| Formula | Symmetry | System | Method | Remark | Theoretical energy gap [eV] | lab value |
|---|---|---|---|---|---|---|
| tetragonal WLiNaO4 | I-4, tetragonal | cell parameters taken from NaLiCrO4 | DD-RSH-CAM | - | 9.4 | - |
| orthorhombic PtSrH4 | Immm, orthorhombic | strained +3.38% in shear between [001] and [100] | HISS | - | 2.9 | - |
| trigonal Ga2P2SnO8 | P-3, trigonal | - | HSE06 hybrid DFT | - | 4.6 | - |
| ZrRhPdCu | Pmmm | - | WC | - | 0.0 | - |
| orthorhombic AlGa2In2Sb5 | C222_1, orthorhombic | - | HSE06 hybrid DFT | - | 0.7 | - |
| monoclinic C6N4 | P2_1/c, monoclinic | - | HSE06+D3(BJ) | - | 3.0 | - |
| trigonal Al2Ga2Se3S | P3m1, trigonal | - | HSE06@PBE | - | 1.8 | - |
| C49 HfGe2 | - | - | v2-sregTM | - | 0.0 | band gap = 0 eV (a metal, no gap) |
| C14H16Cu2N8S4 | P-1 | at 0.5 GPa | MN15 | - | 3.5 | - |
| hexagonal RuSc6Te2 | P-62m, hexagonal | - | HSE06 hybrid DFT | - | 0.0 | - |
| orthorhombic PdBa2S | Imma, orthorhombic | - | HSE06 hybrid DFT | - | 0.5 | - |
| rhombohedral Al3S2 | R-3m, rhombohedral | cell parameters taken from Al3Se2 | HSE03 | - | 0.0 | - |
| trigonal Al2Ni3PdHf2 | P3m1, trigonal | ε_[11-20] = -1.5%, uniaxial | r2SCAN meta-GGA | - | 0.0 | - |
| tetragonal GaInNiTe4 | I-4, tetragonal | - | HSE06 hybrid DFT | - | 0.0 | - |
| orthorhombic HfGe2SiO8 | Cmmm, orthorhombic | - | HSE06@PBE | - | 4.2 | - |
| trigonal Ag2MgBaP2O8 | P-3, trigonal | - | r2SCAN meta-GGA | - | 3.0 | - |
| B-type Y2O3 | - | - | GW (G0W0 from HSE06) | - | 6.2 | Y2O3 (Ia-3): band gap = 5.5 eV |
| rhombohedral MnLa2CaO6 | R-3, rhombohedral | - | HSE06 hybrid DFT | - | 4.3 | - |
| cubic TiP | Fm-3m, cubic | - | HSE12s | - | 0.0 | - |
| tetragonal SnZn2SiAs4 | I-4, tetragonal | - | revTPSS | - | 0.7 | - |
| rhombohedral AlAgBa2 | R3m, rhombohedral | - | HISS | - | 0.0 | - |
| CaPtGa6 | P4/mmm | +1% biaxial strain in the (001) plane | TPSS | - | 0.0 | - |
| monoclinic NbTe2 | C2/m, monoclinic | +4.5% (010) biaxial strain | WC | - | 0.0 | unstrained NbTe2 (C2/m): band gap = 0 eV (a metal, no gap) |
| trigonal ordered SnTe0.25S1.75 | P3m1, trigonal | - | HISS | - | 1.7 | - |
| ZrMo2SnS8 | P2/m | at 4 GPa | r2SCAN meta-GGA | - | 0.0 | - |
| cubic TiS2 | Fd-3m | - | MN15 | - | 1.7 | TiS2 (P-3m1): band gap = 0.3 eV (give or take 0.1, an indirect gap, at an unstated temperature, by angle-resolved photoemission, on a nearly stoichiometric sample) |
| SnGeBi4Te8 | Cm | +3% uniaxial strain along [010] | HSE06@PBE | doubtful: the k-points may have missed a band edge, or a crossing of bands | 0.3 | - |
| monoclinic MoCr2WZr2 | C2/m, monoclinic | - | GGA-PBEsol | - | 0.0 | - |
| tetragonal Au2TlSb | P4/mmm, tetragonal | - | HSE03 | - | 0.0 | - |
| tetragonal Rh4Pt | I4/m, tetragonal | - | PBEsol+DMFT | - | 0.0 | - |
| monoclinic Mg4Hg3CdS2Se6 | Cm, monoclinic | ε_[010] = -1%, uniaxial | GW (G0W0 from r2SCAN) | - | 1.1 | - |
| 21H-SiC | P3m1, trigonal | - | DD-r2SCANH | - | 2.9 | SiC (6H, P63mc): band gap = 3.0 eV (UV-Vis-NIR transmission) |